DFT results

TaCuS3 in Pnma, -2.25% uniaxial deformation along [001], cell otherwise fixed; GLLB-SC (remark: doubtful); hole mass (harmonic mean over directions) 0.755 m_e
ordered Ge0.75Si0.25 in P3m1; GFN1-xTB (tight binding) (remark: without LO-TO splitting); top optical phonon 323 cm-1
SnHf2SiO8 in I-4m2; PBE; mean electron mass 0.55 m_e
ordered Cd0.5Mg0.5Se in P3m1; PBE0@PBE; calculated smallest direct gap 2.832 eV
Mg2SiO4 in C2/m, at a pressure of 7.5 GPa; MACE-MPA-0 (machine-learned potential); enthalpy relative to the Pnma structure 239.1 meV/atom
Sr6SiGeO2 in Pmma, (001) in-plane biaxial strain of +2.4%; HSE03; calculated smallest direct gap 0.548 eV
L10 FeNi; PBE+rVV10L; density of states within about 0.2 eV of the Fermi level 0.627 states/eV per atom; mean Fermi velocity 4.695 10⁵ m/s; spin polarisation near the Fermi level -43.56 %; largest spin moment on one atom 2.635 μB; Drude plasma energy (mean over directions) 6.380 eV; Drude plasma energy (in the basal plane) 6.455 eV; vs experimental value: FeNi (alloy, Fm-3m): ordered moment = 2.6 μB (for Fe, neutron diffuse scattering)
cubic perovskite TiSrO3, at a pressure of 4 GPa; PBE; mean electronic relative permittivity 6.198; vs experimental value: TiSrO3 (Pm-3m) at ambient pressure: electronic permittivity = 6.1 (from refractive index squared)
SnHfS3O in Cm, uniaxial [010] strain of +3.6%; HSE06@PBE; calculated smallest direct gap 1.500 eV
TiGeO4 in F-43m; PBE; density 2.182 g/cm³; mean distance to the nearest neighbour 1.772 Å; lattice constant a 8.251 Å; mean distance from the Ti site to its 4 nearest neighbours 1.809 Å
ZrHfS4 in P4/mmm; PBE; energy of formation -1.32 eV/atom
LiF in Fm-3m, +1.6% uniaxial deformation along [001], cell otherwise fixed; PBEsol (remark: doubtful); mean electron mass 0.88 m_e
TaYO4 in P-4m2; SCAN; calculated smallest direct gap 3.266 eV; vs experimental value: TaYO4 (C2/c): band gap = 5.0 eV (transmittance)
cubic perovskite ZrBaO3, (001) in-plane biaxial strain of +3%; PBE; density 5.781 g/cm³; mean distance to the nearest neighbour 2.311 Å; shortest distance from Ba to its first shell of neighbours 3.019 Å; longest distance from Ba to its first shell of neighbours 3.085 Å; strain normal to the (001) plane -1.486 %; vs experimental value: unstrained ZrBaO3 (cubic, Pm-3m): density = 6.26 g/cm³ (theoretical density)
ZnSiN2 in R3m; GW (G0W0@PBE); calculated smallest direct gap 1.973 eV
antiperovskite InCo3N; HSE06; largest spin moment on one atom 1.112 μB